Simulation summary

formula  space group  system  functional  remark  result  experiment
GeHfO3  Pm-3m  -  vdW-DF-cx  -  volume per atom 13.4 A^3/atom  -
trigonal MgO2Zn  P3m1  (11-20) biaxial strain, ε = +1.5%  GLLB-SC  -  calculated E_g 3.75 eV  Mg0.5Zn0.5O (alloy): band gap = 4.5 eV (film, metastable solid solution)
rhombohedral MnO3Zr  R3c  -  DFT-PBE  not the ground state; doubtful  hole effective mass (harmonic mean over directions) 2.626 m_e  -
matlockite (ClFPb)  -  (100) biaxial strain, ε = -1%  DFT-PBEsol  -  volume per atom 19.7 A^3/atom  unstrained ClFPb (P4/nmm): volume = 20.32 Å³/atom (diffraction)
hcp Cu  P63/mmc  -1.2% biaxial strain in the (11-20) plane  DFT-PBE  -  volume per atom 11.8 A^3/atom  unstrained Cu (Fm-3m): volume = 11.49 Å³/atom (180 K, diffraction)
orthorhombic Al4As2PSb  Pmm2  ε_[100] = +2.4%, uniaxial  DFT-PBEsol  -  distance from Sb to its farthest first-shell neighbor 2.645 Å; mean transverse strain ε_trans -0.638 %  -
tetragonal O2SnZn  P4mm  -  PBE+D3(BJ)  doubtful: the cell is unstable against strain in DFT  C11 90.59 GPa; C12 82.81 GPa; C13 9.36 GPa; C33 21.56 GPa; C44 -6.06 GPa  -
AsPSeTe2  R3m  -  PET-OMAD-S+D3(BJ) (machine-learned potential)  -  lowest zone-center optical phonon frequency (negative if imaginary) 65.11 cm⁻¹  -
monoclinic Mg3S4Zn  C2/m  -  HSE06@PBE  -  calculated E_g 2.73 eV  -
SnSiGe2  Cm  +2% uniaxial strain along [100]  GFN1-xTB (tight binding)  -  volume per atom 25.4 A^3/atom  -
1T-Se2Sn  -  -  B3LYP  -  calculated E_g 1.38 eV  band gap = 1.02 eV
trigonal AlAsB2N4  P3m1  -  PBE+D3(BJ)  -  volume per atom 9.8 A^3/atom  -
cubic AlBiO6Sr2  Fm-3m  -  DFT-PBE  -  D_calc 6.468 g/cc; mean nearest-neighbor separation 2.127 Å; length of lattice vector a 8.046 Å; mean bond length between the Bi site and its 6 nearest neighbours 2.097 Å  -
orthorhombic Ge2NbTi  Cmmm  -  revPBE  -  mean density of states in a window of roughly ±0.2 eV centred on E_F 0.513 states/eV per atom; average v_F 4.178 10⁵ m/s  -
hexagonal Mo3S8W  P-6m2  -  PET-OMAD-S+D3(BJ) (machine-learned potential)  -  E_f -1.08 eV per atom  -
trigonal CaP2Zn2  P-3m1  (10-10) biaxial strain, ε = -3%  DFT-PBEsol  -  calculated E_g 0.34 eV  -
trigonal O2Sn  P3221  -  PBE0  -  calculated direct band gap 4.135 eV  O2Sn (rutile, P42/mnm): band gap = 3.7 eV
β-Y2Si2O7  C2/m  +1.6% biaxial strain in the (100) plane  HSE06@PBE  -  calculated direct band gap 6.523 eV  -
rhombohedral InN2Sc  R-3m  under 4 GPa  SevenNet-l3i5 (machine-learned potential)  -  volume per atom 12.1 A^3/atom  -
trigonal AlBGa2N4  P3m1  -  DFT-PBEsol  -  length of lattice vector a 3.020 Å; c-axis lattice parameter 9.909 Å; D_calc 4.948 g/cc; mean nearest-neighbor separation 1.779 Å; shortest bond length from Al to its first coordination sphere 1.865 Å; distance from Al to its farthest first-shell neighbor 1.867 Å  -
monoclinic MoN  C2/m  -  rev-vdW-DF2  -  volume per atom 11.6 A^3/atom  MoN (P63mc): volume = 10.01 Å³/atom (diffraction)
CuPt-ordered As2GaIn  R3m  -  DFT-PBEsol  -  volume per atom 26.0 A^3/atom  -
hexagonal LiSbZn  -  -  PW91  -  calculated E_g 0.43 eV  -
In2ClI  Amm2  +2.4% biaxial strain in the (001) plane  DFT (LDA)  doubtful: the k-points may have missed a band edge, or a crossing of bands  conduction-band effective mass 0.31 m_e  -
Ag2S  Cmcm  started as P21/c  DFT-PBE  doubtful: it includes the strain energy of another functional's geometry  ΔE relative to Cmcm 0.30 meV per atom  -
cubic CuGeMg2  F-43m  -  PET-OMat-S (machine-learned potential)  without LO-TO splitting  highest-frequency Γ mode without LO–TO splitting 266 cm⁻¹  -
orthorhombic BNi3  Pnma  -  PET-OMat-S (machine-learned potential)  -  volume per atom 9.4 A^3/atom  volume = 9.48 Å³/atom (293 K, diffraction)
GeInSbSe4  I-4m2  -  DFT (LDA)  doubtful: it includes the strain energy of another functional's geometry  E_f -0.21 eV per atom  -
AgNiF4  Cmmm  -  DFT (LDA)  doubtful  mean density of states in a window of roughly ±0.2 eV centred on E_F 0.429 states/eV per atom; spin polarisation of the electronic states near the Fermi level 25.17 %  -
tetragonal HfO8Si2Ti  I-4m2  (001) biaxial strain, ε = +1.2%  PET-OMat-S (machine-learned potential)  -  E_strain 3.320 meV per atom; ⟨σ_∥⟩ (tension positive) 4.029 GPa  -
monoclinic Al2SSe  Cm  -  PBE+D3(BJ)  -  volume per atom 23.0 A^3/atom  -
Cd3Be3SSe5  P3m1  -  hybrid DFT (HSE06)  -  calculated E_g 2.11 eV  -